| Compound | Symmetry | System | Method | Remark | Result | expt. |
|---|---|---|---|---|---|---|
| monoclinic GeSe2O6 | P2_1/c | - | r2SCAN | - | a-axis length 5.077 angstrom; b-axis lattice constant 6.857 angstrom; unit-cell parameter c 8.838 angstrom; mass per unit volume 4.257 g cm⁻³; mean nearest-neighbor separation 1.740 angstrom; β angle of the conventional unit cell 124.1 degrees | density = 4.336 g/cm³ (α, monoclinic, single crystal, X-ray density from lattice parameters) |
| periclase (magnesium oxide) | - | P = 5 GPa | PBEsol | - | a-axis length 4.169 angstrom; mass per unit volume 3.694 g cm⁻³; mean nearest-neighbor separation 2.085 angstrom; distance from magnesium to the closest atom in its first coordination shell 2.085 angstrom; maximum first-shell Mg–neighbour separation r_max 2.085 angstrom; change in cell volume -2.856 % | MgO (Fm-3m) at ambient pressure: density = 3.5 g/cm³ (theoretical density); MgO (fcc, Fm-3m) at ambient pressure: a = 4.2 Å |
| Mo3WS8 | Imm2 | +1% uniaxial strain along [100] | PBE+D3(BJ) | - | a-axis length 3.181 angstrom; b-axis lattice constant 24.13 angstrom; unit-cell parameter c 5.444 angstrom; mass per unit volume 5.786 g cm⁻³; mean nearest-neighbor separation 2.398 angstrom; distance from tungsten to the closest atom in its first coordination shell 2.396 angstrom | - |
| orthorhombic PbGeO2S2 | Cmmm | - | PBE | - | a-axis length 6.543 angstrom; b-axis lattice constant 8.682 angstrom; unit-cell parameter c 3.715 angstrom; mass per unit volume 5.916 g cm⁻³; mean nearest-neighbor separation 2.138 angstrom | - |
| rhombohedral SnBi2S6 | R3 | (0001) in-plane biaxial strain of -1% | PBE+D3(BJ) | - | a-axis length 6.369 angstrom; unit-cell parameter c 19.15 angstrom; mass per unit volume 5.399 g cm⁻³; mean nearest-neighbor separation 2.613 angstrom; distance from sulfur to the closest atom in its first coordination shell 2.528 angstrom; maximum first-shell S–neighbour separation r_max 2.820 angstrom | - |
| orthorhombic SnSi3Ge4 | Amm2 | P = 2 GPa | PBE | - | a-axis length 4.027 angstrom; b-axis lattice constant 8.076 angstrom; unit-cell parameter c 11.41 angstrom; mass per unit volume 4.417 g cm⁻³; mean nearest-neighbor separation 2.434 angstrom; distance from germanium to the closest atom in its first coordination shell 2.387 angstrom | - |
| orthorhombic Sc2InGaN4 | Pmm2 | (001) in-plane biaxial strain of +1% | PBE | - | a-axis length 3.240 angstrom; b-axis lattice constant 4.600 angstrom; unit-cell parameter c 6.287 angstrom; mass per unit volume 5.857 g cm⁻³; mean nearest-neighbor separation 2.219 angstrom; distance from gallium to the closest atom in its first coordination shell 2.190 angstrom | - |
| tetragonal arsenic pentafluoride | I4/m | P = 2 GPa | PBE+D3(BJ) | - | a-axis length 6.186 angstrom; unit-cell parameter c 3.840 angstrom; mass per unit volume 3.840 g cm⁻³; mean nearest-neighbor separation 1.757 angstrom; distance from fluorine to the closest atom in its first coordination shell 1.725 angstrom; maximum first-shell F–neighbour separation r_max 1.920 angstrom | - |
| rhombohedral Ga2Al3Sb5 | R3m | - | LDA | - | a-axis length 4.316 angstrom; unit-cell parameter c 52.82 angstrom; mass per unit volume 4.848 g cm⁻³; mean nearest-neighbor separation 2.637 angstrom | - |
| rhombohedral RbKSn2O3 | R-3m | - | PBEsol | - | a-axis length 6.095 angstrom; unit-cell parameter c 14.37 angstrom; mass per unit volume 4.419 g cm⁻³; mean nearest-neighbor separation 2.327 angstrom; distance from oxygen to the closest atom in its first coordination shell 2.054 angstrom; maximum first-shell O–neighbour separation r_max 2.054 angstrom | - |
| PbCd6HgSe8 | Pm | +1.5% biaxial strain in the (001) plane | PBEsol | - | a-axis length 7.632 angstrom; b-axis lattice constant 4.406 angstrom; unit-cell parameter c 14.22 angstrom; mass per unit volume 5.954 g cm⁻³; mean nearest-neighbor separation 2.664 angstrom; distance from selenium to the closest atom in its first coordination shell 2.634 angstrom | - |
| trigonal Cd4SeTe3 | P3m1 | - | PBEsol | - | a-axis length 4.518 angstrom; unit-cell parameter c 14.79 angstrom; mass per unit volume 5.788 g cm⁻³; mean nearest-neighbor separation 2.744 angstrom | - |
| hexagonal TaMoP2Cl2 | P-6m2 | P = 1 GPa | PBE+D3(BJ) | - | a-axis length 3.076 angstrom; unit-cell parameter c 12.47 angstrom; mass per unit volume 6.657 g cm⁻³; mean nearest-neighbor separation 2.485 angstrom; distance from phosphorus to the closest atom in its first coordination shell 2.454 angstrom; maximum first-shell P–neighbour separation r_max 2.454 angstrom | - |
| tetragonal Cs2PbSnI6 | P4/mmm | - | PBE | - | a-axis length 6.358 angstrom; unit-cell parameter c 12.71 angstrom; mass per unit volume 4.373 g cm⁻³; mean nearest-neighbor separation 3.424 angstrom | - |
| rhombohedral Ga7N2P5 | R3m | - | PBEsol | - | a-axis length 3.671 angstrom; unit-cell parameter c 62.96 angstrom; mass per unit volume 4.548 g cm⁻³; mean nearest-neighbor separation 2.185 angstrom; distance from gallium to the closest atom in its first coordination shell 1.934 angstrom; maximum first-shell Ga–neighbour separation r_max 2.347 angstrom | - |
| SiGe | Cm | +3% biaxial strain in the (001) plane | PBE | - | a-axis length 17.81 angstrom; b-axis lattice constant 4.091 angstrom; unit-cell parameter c 7.863 angstrom; mass per unit volume 3.607 g cm⁻³; mean nearest-neighbor separation 2.436 angstrom; distance from silicon to the closest atom in its first coordination shell 2.401 angstrom | - |
| rock-salt scandium monoselenide | Fm-3m | - | PBEsol | - | a-axis length 5.402 angstrom; mass per unit volume 5.221 g cm⁻³; mean nearest-neighbor separation 2.701 angstrom | a = 5.398 Å (NaCl type, 298 K) |
| rhombohedral Sc3InN4 | R-3m | P = 15 GPa | PBEsol | - | a-axis length 3.141 angstrom; unit-cell parameter c 30.41 angstrom; mass per unit volume 5.861 g cm⁻³; mean nearest-neighbor separation 2.199 angstrom; distance from scandium to the closest atom in its first coordination shell 2.180 angstrom; maximum first-shell Sc–neighbour separation r_max 2.209 angstrom | - |
| rhombohedral aluminum oxide | R3m | (0001) in-plane biaxial strain of +1.5% | r2SCAN | - | a-axis length 3.048 angstrom; unit-cell parameter c 17.21 angstrom; mass per unit volume 3.669 g cm⁻³; mean nearest-neighbor separation 1.874 angstrom; distance from aluminum to the closest atom in its first coordination shell 1.760 angstrom; maximum first-shell Al–neighbour separation r_max 2.004 angstrom | unstrained Al2O3 (R-3c): density = 3.96 g/cm³ (ceramic, sintered) |
| tetragonal VRh2Sn | I4/mmm | - | r2SCAN | - | a-axis length 4.111 angstrom; unit-cell parameter c 7.215 angstrom; mass per unit volume 10.23 g cm⁻³; mean nearest-neighbor separation 2.735 angstrom; distance from tin to the closest atom in its first coordination shell 2.735 angstrom; maximum first-shell Sn–neighbour separation r_max 2.907 angstrom | a = 4.062, c = 7.291 Å (tetragonally distorted Heusler) |
| rhombohedral GaAlO3 | R3 | (0001) in-plane biaxial strain of +1% | PBEsol | - | a-axis length 4.962 angstrom; unit-cell parameter c 13.75 angstrom; mass per unit volume 4.918 g cm⁻³; mean nearest-neighbor separation 1.892 angstrom; distance from aluminum to the closest atom in its first coordination shell 1.863 angstrom; maximum first-shell Al–neighbour separation r_max 2.019 angstrom | - |
| Na2LiSc3S6 | P2/m | at 20 GPa | PBE | - | a-axis length 6.048 angstrom; b-axis lattice constant 3.543 angstrom; unit-cell parameter c 8.619 angstrom; mass per unit volume 3.419 g cm⁻³; mean nearest-neighbor separation 2.429 angstrom; distance from lithium to the closest atom in its first coordination shell 2.349 angstrom | - |
| tetragonal CoNi3Al4 | P4/mmm | (001) in-plane biaxial strain of +0.75% | PBEsol | - | a-axis length 4.069 angstrom; unit-cell parameter c 5.646 angstrom; mass per unit volume 6.091 g cm⁻³; mean nearest-neighbor separation 2.473 angstrom; distance from cobalt to the closest atom in its first coordination shell 2.470 angstrom; maximum first-shell Co–neighbour separation r_max 2.470 angstrom | - |
| WCrTe4 | P-6m2 | +2.4% biaxial strain in the (0001) plane | rev-vdW-DF2 | - | a-axis length 3.666 angstrom; unit-cell parameter c 13.44 angstrom; mass per unit volume 7.918 g cm⁻³; mean nearest-neighbor separation 2.728 angstrom; distance from tungsten to the closest atom in its first coordination shell 2.760 angstrom; maximum first-shell W–neighbour separation r_max 2.760 angstrom | - |
| tetragonal tungsten(VI) oxide | P-42_1m | - | PBE | - | a-axis length 7.654 angstrom; unit-cell parameter c 3.919 angstrom; mass per unit volume 6.708 g cm⁻³; mean nearest-neighbor separation 1.810 angstrom; shortest interatomic distance involving W 1.789 angstrom | WO3 (P21/c): density = 7.16 g/cm³ (specific gravity) |
| orthorhombic Pb2ZrSnO6 | Pmm2 | uniaxial [100] strain of -1.5% | r2SCAN | - | a-axis length 4.075 angstrom; b-axis lattice constant 5.848 angstrom; unit-cell parameter c 5.936 angstrom; mass per unit volume 8.457 g cm⁻³; mean nearest-neighbor separation 2.106 angstrom; distance from zirconium to the closest atom in its first coordination shell 2.035 angstrom | - |
| Lu2MnPtO6 | P21/c | - | PBE+U | - | a-axis length 5.310 angstrom; b-axis lattice constant 5.670 angstrom; unit-cell parameter c 9.456 angstrom; β angle of the conventional unit cell 123.9 degrees | - |
| orthorhombic MnFe2Ni | Pmmm | - | PBE | doubtful | a-axis length 2.501 angstrom; b-axis lattice constant 3.611 angstrom; unit-cell parameter c 4.995 angstrom; mass per unit volume 8.296 g cm⁻³; mean nearest-neighbor separation 2.488 angstrom | - |
| α-tin(II) pyrophosphate | - | (001) in-plane biaxial strain of -1.5% | PBEsol | - | a-axis length 5.126 angstrom; b-axis lattice constant 9.563 angstrom; unit-cell parameter c 7.278 angstrom; mass per unit volume 4.207 g cm⁻³; mean nearest-neighbor separation 1.636 angstrom; distance from tin to the closest atom in its first coordination shell 2.105 angstrom | unstrained Sn2P2O7 (amorphous): density = 4.009 g/cm³ (288.6 K) |
| ZrTaCl6 | Fm-3m | - | PBEsol | - | a-axis length 9.743 angstrom; mass per unit volume 3.482 g cm⁻³; mean nearest-neighbor separation 2.405 angstrom | - |
| rhombohedral YSc4N5 | R-3m | uniaxial [0001] strain of +0.5% | PBEsol | - | a-axis length 3.216 angstrom; unit-cell parameter c 39.62 angstrom; mass per unit volume 4.756 g cm⁻³; mean nearest-neighbor separation 2.269 angstrom; distance from yttrium to the closest atom in its first coordination shell 2.358 angstrom; maximum first-shell Y–neighbour separation r_max 2.358 angstrom | - |
| rhombohedral Sr2BN2Br | R-3m | (0001) in-plane biaxial strain of -3% | PBEsol | - | a-axis length 3.963 angstrom; unit-cell parameter c 27.11 angstrom; mass per unit volume 3.971 g cm⁻³; mean nearest-neighbor separation 2.030 angstrom; distance from bromine to the closest atom in its first coordination shell 3.235 angstrom; maximum first-shell Br–neighbour separation r_max 3.235 angstrom | unstrained Sr2BN2Br (trigonal): density = 3.77 g/cm³ (X-ray density); unstrained Sr2BN2Br (R-3m): a = 4.117 Å (powder X-ray diffraction) |